Computed values

Compound & Space group & Case & Functional & Remark & Result & experimental value \\
\hline
RuO2 & P42/mnm & -1% axial strain in the [001] direction & r²SCAN & - & mean density of states in a window of roughly ±0.2 eV centred on E_F 0.501 states/eV per atom; directionally averaged bare plasma frequency 3.453 eV; intraband plasma energy for polarisation parallel to the basal plane 3.491 eV; intraband plasma frequency ω_p (E ∥ c) 3.376 eV; direction-averaged ρλ 13.41 10⁻¹⁶ Ω m²; basal-plane resistivity scaling figure of merit (ρ_0λ) 13.24 10⁻¹⁶ Ω m² & unstrained RuO2 (P42/mnm): plasma energy = 5.22 eV (Drude term of Drude-Lorentz fit, bulk), plasma energy = 3.16 eV (in the basal plane, reflectivity) \\
CdZnTe2 & P-4m2 & - & PET-OMAD-S (machine-learned potential) & - & VRH shear modulus G 18.05 GPa; Young's modulus (Voigt–Reuss–Hill average) 47.45 GPa; elastic modulus C11 70.80 GPa; elastic modulus C12 20.08 GPa; elastic modulus C13 35.76 GPa; elastic modulus C33 59.38 GPa & - \\
NaZn3 & Pm-3m & - & PET-OMAD-S (machine-learned potential) & - & average volume per atom 17 Å³ per atom & - \\
B11 ZrAg & - & pressurized to 3 GPa & LDA & - & calculated bandgap energy 0.0 eV & - \\
rock-salt TlI & - & - & PBE0 & - & calculated minimum direct band gap 3.006 eV & TlI (Cmcm): band gap = 2.8 eV \\
rhombohedral YOF & R-3m & at 5 GPa & PBEsol & - & ΔV/V -3.107 % & - \\
Ti & P6/mmm & - & PBE & without LO-TO splitting & highest optical phonon frequency at Γ 225 cm^-1 & - \\
rock-salt LiCl & Fm-3m & at 2 GPa & r²SCAN & - & hole effective mass (harmonic mean over directions) 1.106 mₑ & - \\
SrSi2 & R-3m & - & PBEsol & - & elastic modulus C13 23.05 GPa; elastic modulus C33 135.1 GPa; elastic modulus C44 41.92 GPa; directionally averaged bare plasma frequency 2.303 eV; intraband plasma frequency ω_p (E ∥ c) 2.757 eV; direction-averaged ρλ 42.05 10⁻¹⁶ Ω m² & - \\
LiF & - & uniaxial strain ∥ [001]: +1.5%, transverse dimensions constant & HSE06@PBE & - & calculated bandgap energy 11.2 eV & unstrained LiF (NaCl structure, Fm-3m): band gap = 13.6 eV \\
CuAu-ordered Ga2PAs & - & biaxial ε_∥ = +2.25%, (001) plane & PBEsol & - & average volume per atom 22 Å³ per atom & - \\
zinc-blende ZnSe & F-43m & +1.5% biaxial strain in the (001) plane & PBEsol & - & average volume per atom 23 Å³ per atom & unstrained ZnSe (F-43m): volume = 22.55 Å³/atom (diffraction) \\
A15 Mo3Al & Pm-3n & - & MACE-MPA-0 (machine-learned potential) & - & average volume per atom 15 Å³ per atom & - \\
cubic Li3Bi & - & - & HSE06@PBE & - & calculated minimum direct band gap 1.723 eV & - \\
half-Heusler ScNiSb & F-43m & uniaxial strain ∥ [001]: +2.4%, transverse dimensions constant & PBEsol & - & mean nearest-neighbour (NN) spacing 2.635 Å; shortest Sb–neighbor distance in the first coordination shell 2.635 Å; longest Sb–neighbour distance in the first coordination sphere 2.635 Å & - \\
Na2Te & Fm-3m & - & PBEsol & - & CBM effective mass 0.21 mₑ & - \\